First-principles data

At the MACE-MPA-0 (machine-learned potential) level, CsGeBrI2 (space group Cm) shows a heat of formation of -1.10 eV per atom. At the PET-OMat-S (machine-learned potential) level, Sr2TiMnO6 (space group P4/mmm) (+2.4% uniaxial strain along [110], other dimensions held) (remark: not the ground state) shows a strain energy per atom of 5.725 meV per atom and a uniaxial stress σ (positive in tension) of 6.175 GPa. According to LDA, Pb₈S₂Se₃Te₃ (space group Pmm2) (uniaxial strain ε = +1% along [001]) has a V/N of 28.9 A^3/atom. At the r2SCAN level, CdCl2 (space group R-3m) shows a computed E_gap of 3.88 eV. Experimentally, it has a band gap of 6.4 eV (single crystal, near-normal-incidence reflectance). At the r2SCAN level, cubic SrSnO3 (space group Pm-3m) shows a heat of formation of -2.51 eV per atom. At the r2SCAN level, ε-FeSi (space group P213) shows a V/N of 10.7 A^3/atom. According to PBE, B1 strontium sulfide has a V/N of 27.8 A^3/atom. Experimentally, it has a volume of 27.27 Å³/atom (diffraction). At the HSEsol level, GaAlIn₂AsSb₃ (space group Amm2) (+5.4% [001]/[010] shear strain) (remark: doubtful: the k-mesh, or the interpolation on it, may be too coarse) shows a computed minimum direct band gap of 0.160 eV. According to PET-OMat-S (machine-learned potential), nickel monosilicide (space group Pmmn) (uniaxial strain ε = +2.4% along [010]) has a lowest optical phonon frequency at Γ (imaginary shown as negative) of 168.6 cm⁻¹. According to PET-OMAD-S (machine-learned potential), GaInPt (space group F-43m) has a V/N of 19.6 A^3/atom. At the PBE level, TiZrSr₂O₆ (space group Fm-3m) shows a unit-cell parameter a of 8.111 Å, a density ρ of 5.108 g/cm³ and a ⟨dNN⟩ of 2.161 Å. According to PBEsol, B1 indium arsenide (+1.6% (111) biaxial strain, out-of-plane dimension fixed) (remark: without LO-TO splitting) has a top zone-centre optical mode of 110 cm⁻¹. Measurements on unstrained InAs (F-43m) find a highest zone-centre phonon of 214.8 cm⁻¹. According to PET-MAD-S 1.6 (machine-learned potential), InSc₂YN₄ (space group P4mm) has a bulk elastic modulus of 169 GPa. According to GLLB-SC, gray selenium (uniaxial ε_[11-20] = +2%, ε⊥ = 0) has a computed minimum direct band gap of 1.728 eV. Experiment gives unstrained Se (P3221) a smallest direct gap of 1.95 eV (at an unstated temperature). At the PBEsol level, δ-niobium nitride shows a V/N of 10.5 A^3/atom. When it is measured, the volume is 10.52 Å³/atom (diffraction). At the PET-OMAD-S (machine-learned potential) level, MoZr₃Ta₂C₆ (space group P3m1) shows a V/N of 11.6 A^3/atom.